Computed values

When CdTe (F-43m) is measured, the volume is 34.01 Å³/atom (diffraction).
Task: estimate the Stillinger-Weber (force field) result for cadmium(II) telluride (CdTe).
Answer: average volume per atom 34.0 Å³/atom

Q: What does r²SCAN+rVV10 give for TaMoCo3Ni3 (Amm2, No. 38)?
A: The near-Fermi-level density of states (DOS, window half-width ≈ 0.2 eV) is 0.623 states/eV per atom.

Task: estimate the MACE-MPA-0 (machine-learned potential) result for Mg7S5SeTe (R3m, No. 160) (remark: without LO-TO splitting).
Answer: highest Γ-point phonon frequency 360 cm^-1

Task: estimate the PBEsol result for zinc tin trioxide (ZnSnO3) (R32, No. 155) (remark: without LO-TO splitting).
Answer: highest Γ-point phonon frequency 642 cm^-1

Q: What does PBEsol give for Cu4Ge (P4/nbm)?
A: The reflectance (589 nm) is 72.91 %, the refractive index at 589 nm is 2.126, the extinction coefficient k at 589 nm is 4.649, the refractive index at 193 nm is 0.843 and the extinction coefficient k at 193 nm is 2.012.

In experiments on Ir (Fm-3m), the volume is 14.15 Å³/atom (diffraction).
Task: estimate the optB88-vdW result for fcc Ir (Fm-3m).
Answer: average volume per atom 14.7 Å³/atom

Task: estimate the PET-OMAD-S (machine-learned potential) result for Ta2NbSiC4 (P3m1) (remark: without LO-TO splitting).
Answer: highest Γ-point phonon frequency 728 cm^-1

Q: What does DD-r²SCANH give for BeMg2Te3 (Cmc2_1, No. 36)?
A: The absorption edge at α = 10 μm⁻¹ is 4.591 eV, the reflectance (589 nm) is 16.90 %, the refractive index at 589 nm is 2.396, the extinction coefficient k at 589 nm is 0.000 and the extinction coefficient k at 193 nm is 2.477.